Calculated properties

Task: estimate the BLYP result for manganese hexafluorozirconate in R3̄ (fixed MnVF₆ cell).
Answer: largest atomic spin magnetic moment 4.525 μ_B

Q: What does DFT-HSE06 give for rhombohedral lanthanum ferrite (at 5 GPa)?
A: The largest atomic spin magnetic moment is 4.168 μ_B.
As measured, LaFeO3 (Pnma) at ambient pressure has an ordered moment of 4.6 μB (for Fe).

Q: What does DFT-HSE06 give for Br₄CrLi in I4̄?
A: The largest atomic spin magnetic moment is 2.981 μ_B.

Q: What does LDA (VWN) give for HfMn2O6 in P-31m (remark: not the ground state)?
A: The largest atomic spin magnetic moment is 2.532 μ_B.

Task: estimate the DFT-HSE06 result for CuO in Pca21 (on the lattice of SnO).
Answer: largest atomic spin magnetic moment 0.665 μ_B
When unstrained CuO (monoclinic tenorite, AF1 collinear AFM phase, C2/c) is measured, the ordered moment is 0.68 μB (for Cu, neutron diffraction).

Task: estimate the r2SCAN+D3(BJ) result for HfMoNb₂O₆ in R3.
Answer: largest atomic spin magnetic moment 0.959 μ_B

Q: What does DFT-PBEsol give for F₆MoNaTl₂ in Fm3̄m (biaxially strained by -1% in the (111) plane)?
A: The largest atomic spin magnetic moment is 1.875 μ_B, the elastic strain energy is 0.459 meV/atom and the average in-plane stress (tensile positive) is -0.507 GPa.

Task: estimate the DFT-r2SCAN result for nickel metasilicate in R3̄ (fixed NiGeO₃ cell).
Answer: largest atomic spin magnetic moment 1.699 μ_B

Q: What does rVV10 give for CdI2-type vanadium diiodide (uniaxial strain ε = -3% along [11̄00])?
A: The largest atomic spin magnetic moment is 2.760 μ_B, the elastic strain energy is 4.724 meV/atom and the uniaxial stress (tension positive) is -1.550 GPa.

Task: estimate the DFT-PBEsol result for Gd3RbTl2S6 in C2/m.
Answer: largest atomic spin magnetic moment 6.922 μ_B

Q: What does r2SCAN+rVV10 give for GaMnO₈P₂ in C2 (fixed AlGaP₂O₈ cell)?
A: The largest atomic spin magnetic moment is 3.370 μ_B.

Q: What does mBEEF give for I₆VZr in P3̄1m (at 8 GPa) (remark: not the ground state)?
A: The largest atomic spin magnetic moment is 2.524 μ_B.